Simulation summary

Ba10CaLa (space group I4/mmm) / r²SCAN / volume: 59.8 Å³/atom
CsH2I4K (space group #97), pressure: 0.5 GPa / LDA / volume: 34.0 Å³/atom
As2B3InSb2 (space group #38), biaxially strained by -1.5% in the (001) plane / r²SCAN / volume: 19.1 Å³/atom
MgSc2N (magnesium scandium nitride) (space group #166) / HSE06 / volume: 17.6 Å³/atom
Sc3AlN4 (scandium aluminum nitride) (space group #221), pressure: 8 GPa / r²SCAN / volume: 10.4 Å³/atom
YTlSTe (space group R3m) / PET-MAD-S 1.6 (machine-learned potential) / volume: 30.9 Å³/atom
Na2LaTlI6 (sodium lanthanum thallium iodide) (space group #146), pressure: 3 GPa / PBEsol / volume: 35.8 Å³/atom
TiN (titanium nitride) (space group #194), P63/mmc starting geometry / MACE-MPA-0 (machine-learned potential) / volume: 11.0 Å³/atom [lab value: TiN (Fm-3m): volume = 9.49 Å³/atom (diffraction)]
PdNiGeSi (space group Pmc21) / PBEsol / volume: 13.8 Å³/atom
Zr-Fe-Ir-In compound ZrFeIrIn (space group #216) / r²SCAN / volume: 16.2 Å³/atom
Al3PAs2 (space group Cmc21) / r²SCAN / volume: 22.1 Å³/atom
CdHg3Te4 (cadmium mercury telluride) (space group #38) / BEEF-vdW / volume: 38.1 Å³/atom